{"compound": "CoPt", "space_group": "Pm-3m, cubic", "method": "LDA", "remark": "doubtful: the cell is unstable against strain in DFT", "c11 [GPa]": 153.1, "c12 [GPa]": 314.1, "c44 [GPa]": 157.1}
{"compound": "TaN", "space_group": "P6_3/mmc, hexagonal", "method": "PBE", "volume [Å^3/atom]": 10.8, "observed": "volume 9.89 Å³/atom (diffraction)"}
{"compound": "CdZnSn4O10", "space_group": "Amm2, orthorhombic", "system": "ε_biax = -1% in the (010) plane", "method": "optB88-vdW", "calculated lowest direct bandgap [eV]": 0.972}
{"compound": "GeHf2N4", "space_group": "Pm", "method": "PBE", "ρ [g/cc]": 7.467, "average nearest-neighbor distance [Å]": 1.954, "lattice parameter a [Å]": 8.351, "lattice parameter b [Å]": 3.392, "lattice parameter c [Å]": 8.468, "lattice parameter β (conventional cell) [degrees]": 115.8}
{"compound": "AgReS4", "space_group": "I4_1/amd, tetragonal", "method": "PBE", "volume [Å^3/atom]": 26.7}
{"compound": "defect chalcopyrite HgGa2S4", "space_group": "I-4, tetragonal", "system": "ε_biax = +1.5% in the (001) plane", "method": "MACE-MPA-0 (machine-learned potential)", "volume [Å^3/atom]": 24.2, "observed": "unstrained HgGa2S4 (I-4): volume 22.21 Å³/atom (diffraction)"}
{"compound": "Hf2MoNb2N5", "space_group": "I4mm, tetragonal", "method": "r²SCAN", "remark": "doubtful: it includes the strain energy of another functional's geometry", "formation energy [eV/atom]": -1.29}
{"compound": "AlZnInO4", "space_group": "R3m, rhombohedral", "method": "PET-MAD-S 1.6 (machine-learned potential)", "volume [Å^3/atom]": 11.2}